Sr2ZrRuO6 [C2/m], +0.75% uniaxial strain along [100] by DFT (PBEsol) -> volume 12.8 Å³/atom
PbAl₂ZrO₆ [P4/mmm] by DFT (PBE) -> volume 10.5 Å³/atom
rhombohedral BaTiO₃ [R3m], (0001)-plane biaxial strain: -2.4% by vdW-DF-cx -> volume 12.3 Å³/atom; vs observed: unstrained BaTiO3 (R3m): volume = 12.85 Å³/atom (diffraction)
K₂PbSnBr₆ [P4/mmm] by r²SCAN+rVV10 -> volume 39.5 Å³/atom
CaPb₂Zr₃O₉ [Amm2] by DFT (PBEsol) -> volume 14.3 Å³/atom
Sr₂TiHfO₆ [P4/mmm] by DFT (PBEsol) -> volume 12.8 Å³/atom
Pb₄SnSe₅ [R3̄m], (0001)-plane biaxial strain: +1% by PET-OMAD-S (machine-learned potential) -> volume 28.2 Å³/atom
ScTaP₂ [P6̄m2], P6̄m2 configuration, 5% heteroatomic pairs by DFT (PBEsol) -> volume 17.0 Å³/atom
NaAgH2S2 [Pccm] by DFT (PBE) -> volume 20.6 Å³/atom
ordered PbS₀.₅Se₀.₅ [R3̄m] by DFT (PBE) -> volume 28.4 Å³/atom
SnC [P3m1] by rVV10 -> volume 17.5 Å³/atom
Zr₅SiN₈ [I4̄] by DFT (PBEsol) -> volume 12.9 Å³/atom
LiF by DFT-LDA -> volume 7.4 Å³/atom; vs observed: volume = 8.17 Å³/atom (diffraction)
RhCo [R3̄m] by MACE-MPA-0 (machine-learned potential) -> volume 13.0 Å³/atom
Cu₂InAlO₄ [C2/m], (010)-plane biaxial strain: -0.5% by PET-OMat-S (machine-learned potential) -> volume 12.1 Å³/atom
CoFe [Cmm2] by MACE-MPA-0 (machine-learned potential) -> volume 11.6 Å³/atom; vs observed: CoFe (Pm-3m): volume = 11.66 Å³/atom (diffraction)
Pb2TiNbO6 [P4/mmm], at 5 GPa by DFT (PBEsol) -> volume 12.3 Å³/atom
Ge₂N₂O [Cmc2₁], (100)-plane biaxial strain: -1.2% by SevenNet-l3i5 (machine-learned potential) -> volume 13.9 Å³/atom; vs observed: unstrained Ge2N2O (Cmc21): volume = 13.68 Å³/atom (diffraction)
ordered Sn₀.₇₅Ge₀.₂₅O [Cm] by rev-vdW-DF2 -> volume 17.2 Å³/atom
Ba₂CdSnH₈ [P4mm] by PBE+D3(BJ) -> volume 14.2 Å³/atom
Na2TaNbO6 [R3], -1% biaxial strain in the (0001) plane by DFT (PBEsol) -> volume 11.7 Å³/atom
CSi₇ [Pm], -4.5% [100] uniaxial strain by r2SCAN meta-GGA -> volume 16.8 Å³/atom
KLaAu₄O₈ [I4̄] by DFT (PBEsol) -> volume 14.0 Å³/atom
W₃Ti₂ [Fmmm] by PET-OMAD-S (machine-learned potential) -> volume 15.9 Å³/atom
Bi₂SbTe₂S [P3̄m1] by DFT-LDA -> volume 28.5 Å³/atom
PbSnO₃ [P4mm] by PET-OMAD-S (machine-learned potential) -> volume 13.7 Å³/atom; vs observed: PbSnO3 (Fd-3m): volume = 15.39 Å³/atom (diffraction)
Hf₂S [P6₃/mmc], under 12 GPa by PET-MAD-S 1.6 (machine-learned potential) -> volume 17.6 Å³/atom
Ga [Cmce], (100)-plane biaxial strain: +3.6% by PBE+rVV10L -> volume 20.5 Å³/atom; vs observed: unstrained Ga (Cmce): volume = 19.47 Å³/atom (diffraction)
PtPdNi₂Ge₄ [Pm] by DFT (PBE) -> volume 15.4 Å³/atom
MgO, (111)-plane biaxial strain: -1.6% by DFT (PBE) -> volume 9.3 Å³/atom; vs observed: unstrained MgO (Fm-3m): volume = 9.35 Å³/atom (300 K, diffraction)
Ni₅CoSn₂ [Amm2], under 5 GPa by MACE-MPA-0 (machine-learned potential) -> volume 12.6 Å³/atom
Se [Pmc2₁], under 4 GPa by PBE+D4 (remark: doubtful) -> volume 20.9 Å³/atom; vs observed: Se (P21/c) at ambient pressure: volume = 30.13 Å³/atom (diffraction)